Computed values

We ran DFT (r2SCAN) on the (001) surface of Sc5Sn4 (space group Pnma) and found that its work function is 4.0 eV.
We ran DFT (r2SCAN) on Y24AgAl7O48 (space group Cm) and found that its formation energy is -3.6 eV/atom.
We ran GW (G0W0@r2SCAN) on SmHfF7 (space group P21/c) (remark: 4f levels left out) and found that its computed band gap is 11.8 eV.
When Rb2ZnO2 (space group Ibam) is calculated with r2SCAN+rVV10, the formation energy is -1.5 eV/atom.
We ran DFT (r2SCAN) on the (211) surface of La4As3 (space group I-43d) and found that its surface energy is 0.9 J/m2.
When SrGeO3 (space group Pm-3m, No. 221) is calculated with evGW0, the computed band gap is 2.8 eV. When it is measured, the band gap is 2.7 eV (cubic perovskite).
When Hg4BeSe5 (space group I-4, No. 82) is calculated with r2SCAN+rVV10, the energy of the cheapest swap of two unlike atoms is 0.34 eV.
We ran DFT (r2SCAN) on Ca3AlN3 (space group P63/m) and found that its bulk modulus is 85 GPa.
We ran DFT (PBEsol) on the (10-10) facet of Zr5GaSn3 (space group P6_3/mcm, No. 193) and found that its surface energy is 1.6 J/m2.
When substitutional Li on the Ge site (Li(Ge)) in GeNb2O6 (space group C2/c, No. 15) is calculated with r2SCAN, against HSE06's band edges, the defect's donor level, below the conduction-band bottom is 1.96 eV, the defect's acceptor level, above the valence-band top is 0.77 eV and the defect's deepest level, from the nearer band edge is 0.77 eV.
When K2Cu2HfSe4 (space group C2/m) is calculated with DFT (r2SCAN), the bulk modulus is 43 GPa.
We ran r2SCAN+U on LiNiNbO4 (space group P4_122, No. 91) and found that its density is 4.78 g/cm³ and its energy above competing phases is 44 meV/atom.
We ran hybrid DFT (HSE06) on GaSnF5 (space group C2/c) and found that its computed least direct gap is 4.97 eV.
When Ga4SnSb2Se (space group I-42m) is calculated with HSEsol, the computed band gap is 0.7 eV.
We ran HSEsol on PbMg3Cd8Zn4Te16 (space group I-4, No. 82) and found that its magnetic moment is 0.0 μB/atom.
We ran r2SCAN+rVV10 on BaSrGdNbO6 (space group P2_1, No. 4) and found that its shear modulus is 69 GPa and its Young's modulus is 179 GPa.
When substitutional Ir on the Hg site (Ir(Hg)) in Cu2HgIn2S5 (space group Cm, No. 8) is calculated with the study of a defect (r2SCAN, against HSE06's band edges), the defect's formation energy in mid-gap, under the growth that favours it is 2.21 eV.
We ran DFT (r2SCAN) on Pd3Se (space group Cmcm, No. 63) and found that its volume is 17 Å³/atom.
We ran DFT (r2SCAN) on the (31-1) facet of Ta6NbW3 (space group P2_1/m, No. 11) and found that its surface energy is 2.8 J/m2.
We ran r2SCAN+rVV10, against HSE06's band edges on substitutional Cr on the Si site (Cr(Si)) in CdI2-type SiS2 and found that its defect's donor level, below the conduction-band bottom is 1.97 eV, its defect's acceptor level, above the valence-band top is 0.75 eV and its defect's deepest level, from the nearer band edge is 0.75 eV.
When Na2LiNi3O6 (space group P-1, No. 2) is calculated with r2SCAN+U, the formation energy is -1.4 eV/atom.
When ZrFeSi (space group Pnma, No. 62) is calculated with DFT (r2SCAN), the bulk modulus is 152 GPa.
When CaNbO4 (space group P-1, No. 2) is calculated with hybrid DFT (HSE06), the volume is 14 Å³/atom.
When Cu2InGaTe4 (space group I-4, No. 82) is calculated with r2SCAN+rVV10, the volume is 28 Å³/atom.